{"formula": "Cd₂Zn₃SSe₄", "sg": "#160", "xc": "r2SCAN", "calculated band gap [eV]": 1.32}
{"formula": "Zn₄TeSSe₂", "sg": "#6", "case": "46% unlike-species pairs, Pm ordering", "xc": "r2SCAN", "lattice parameter a [Å]": 6.626, "b lattice parameter [Å]": 4.034, "c-axis lattice parameter [Å]": 6.977, "theoretical density [g cm⁻³]": 5.157, "average distance from each atom to its closest neighbor [Å]": 2.419}
{"formula": "CSe2", "sg": "P42/mnm", "xc": "HSE06+D3", "electron effective mass [m_e]": 1.22}
{"formula": "Ag₆SnSO₈", "sg": "#141", "case": "+2% biaxial strain parallel to (110), zero out-of-plane strain", "xc": "GAM", "strain energy per atom [meV atom⁻¹]": 2.190, "mean in-plane stress (negative in compression) [GPa]": 1.292}
{"formula": "Bi₂Ir₂O₇ (bismuth iridate)", "sg": "#227", "case": "+1.6% uniaxial strain parallel to [111]", "xc": "PBEsol", "average volume per atom [A^3/atom]": 12.6}
{"formula": "Cs₂TaOBr₅", "sg": "#107", "xc": "DD-RSH-CAM", "calculated band gap [eV]": 4.69}
{"formula": "C₁₀H₆O₆", "sg": "#15", "case": "under an applied pressure of 1 GPa", "xc": "r²SCAN+D3(BJ)", "theoretical density [g cm⁻³]": 1.816, "average distance from each atom to its closest neighbor [Å]": 1.172, "d_max from H to its first coordination shell [Å]": 1.076}
{"formula": "ordered Zr₂Te₂.₅S₀.₅", "sg": "#12", "case": "+1.5% (010) biaxial strain", "xc": "PBEsol", "remark": "doubtful", "density of states within about 0.2 eV of the Fermi energy [states/eV per atom]": 0.358}
{"formula": "ordered Si₀.₃Ge₀.₇", "sg": "#119", "case": "+2.4% uniaxial deformation along [100], cell otherwise fixed", "xc": "HSE06", "calculated minimum direct band gap [eV]": 0.787, "strain energy per atom [meV atom⁻¹]": 5.786, "longitudinal stress in uniaxial tension (+) or compression (−) [GPa]": 3.651}
{"formula": "CsNa2As", "sg": "R-3m", "xc": "PBEsol+D3", "remark": "doubtful: the gap is so narrow that the bands may be inverted", "electron effective mass [m_e]": 0.06}
{"formula": "NbMoSi", "sg": "#62", "xc": "r2SCAN", "average volume per atom [A^3/atom]": 15.5}
{"formula": "CsAgAu₂Se₂", "sg": "#12", "case": "+1.6% (001) biaxial strain", "xc": "PBEsol", "average volume per atom [A^3/atom]": 30.5}
{"formula": "CrPd8", "sg": "I4/mmm", "case": "spins alternating (110) planes", "xc": "HSE06", "density of states within about 0.4 eV of the Fermi energy [states/eV per atom]": 0.673, "maximum site-projected spin moment [Bohr magnetons]": 3.476}
{"formula": "In₄Ga₂Te₃Se₃", "sg": "#156", "case": "+2.4% biaxial strain parallel to (0001), zero out-of-plane strain", "xc": "r²SCAN+D3(BJ)", "strain energy per atom [meV atom⁻¹]": 9.277, "mean in-plane stress (negative in compression) [GPa]": 1.971}
{"formula": "SrAu₂GeO₄", "sg": "#23", "case": "-3% uniaxial strain parallel to [010]", "xc": "revTPSS", "calculated band gap [eV]": 0.38}
{"formula": "ZrTiVN₃", "sg": "#156", "case": "+2.4% (0001) biaxial strain", "xc": "PBEsol", "average volume per atom [A^3/atom]": 10.1}
{"formula": "BaVNiP₂", "sg": "#119", "case": "+2% (001) biaxial strain", "xc": "HSE06", "density of states within about 0.2 eV of the Fermi energy [states/eV per atom]": 0.123, "degree of spin polarisation around EF [%]": 89.86, "maximum site-projected spin moment [Bohr magnetons]": 1.714}
{"formula": "KAgMnCl6", "sg": "P312", "xc": "PBEsol", "net magnetization [μB per atom]": 0.33}
{"formula": "HfV₅", "sg": "#10", "case": "same cell size and shape as TiV₅", "xc": "PBEsol", "density of states within about 0.2 eV of the Fermi energy [states/eV per atom]": 1.630}
{"formula": "SrRuO₃ (SRO)", "sg": "#11", "measured": "SrRuO3 (Pnma): volume = 12.08 Å³/atom (diffraction)", "xc": "rSCAN", "average volume per atom [A^3/atom]": 12.5}
{"formula": "CuPS₃", "sg": "#2", "xc": "PBEsol", "density of states within about 0.4 eV of the Fermi energy [states/eV per atom]": 0.284, "energy difference ΔE with respect to the C2/m arrangement having 57% dissimilar-atom pairs [meV atom⁻¹]": 97.18}
{"formula": "ZrRuSi₄C₆", "sg": "#25", "xc": "PBEsol", "density of states within about 0.4 eV of the Fermi energy [states/eV per atom]": 0.248}
{"formula": "SrLu₂HfO₆", "sg": "#148", "case": "+2% (0001) biaxial strain", "xc": "r2SCAN", "average volume per atom [A^3/atom]": 15.4}
{"formula": "Pb2MnWO6", "sg": "Fm-3m", "xc": "LAK", "net magnetization [μB per atom]": 0.50}